DFT results

* Ba2Br4Cl2Sr (Pm, #6): r2SCAN meta-GGA volume 31.2 Å3/atom
* GeY (Pnma, #62): r2SCAN meta-GGA volume 22.7 Å3/atom
* BeRh3SiZn (P3m1, #156): r2SCAN meta-GGA volume 12.1 Å3/atom
* Be4O13S3 (F-43c, #219): r2SCAN+rVV10 volume 14.5 Å3/atom
* O7SeTe2 (Pmn21, #31): r2SCAN+rVV10 volume 15.1 Å3/atom
* BBe2Co2Ni (Cmcm, #63): r2SCAN meta-GGA volume 8.1 Å3/atom
* Ba2TiPoO6 (R-3): r2SCAN meta-GGA volume 14.8 Å3/atom
* LiAu2 (I4/mmm): r2SCAN meta-GGA volume 16.1 Å3/atom
* BaNa4Sb2 (R-3m, #166): r2SCAN+rVV10 volume 31.1 Å3/atom
* BaNbO6V (Pc, #7): r2SCAN meta-GGA volume 13.4 Å3/atom
* MgAgAs-type HfNiSn: r2SCAN+rVV10 volume 18.5 Å3/atom [expt.: volume 18.77 Å³/atom (diffraction)]
* H6IrKPb (F-43m, #216): r2SCAN meta-GGA volume 12.7 Å3/atom
* RhReAs2Te2 (P-1): r2SCAN+rVV10 volume 20.2 Å3/atom
* C6SnTh2 (P-3m1, #164): r2SCAN meta-GGA volume 15.6 Å3/atom
* BaLiLuS3 (Cmcm, #63): HSE06+D3 volume 21.7 Å3/atom
* TlSe (R-3m): r2SCAN+rVV10 volume 31.1 Å3/atom [expt.: TlSe (I4/mcm): volume 28.02 Å³/atom (diffraction)]
* Zn(NH3)CN2 (P212121, #19): r2SCAN+rVV10 volume 10.4 Å3/atom
* Al2CuNi (P4/mmm, #123): r2SCAN meta-GGA volume 12.2 Å3/atom
* B2C2Rh3Tc4 (Fmmm, #69): r2SCAN meta-GGA volume 11.3 Å3/atom
* Al2As4Ca3 (C2/c, #15): r2SCAN+rVV10 volume 23.9 Å3/atom
* AuCl2I (C2/m, #12): rev-vdW-DF2 volume 29.9 Å3/atom
* LaIrSb2 (P4/nmm): r2SCAN meta-GGA volume 25.1 Å3/atom
* CSiTi2 MAX phase: r2SCAN meta-GGA volume 12.9 Å3/atom
* C2LuW (R-3m, #166): r2SCAN meta-GGA volume 11.8 Å3/atom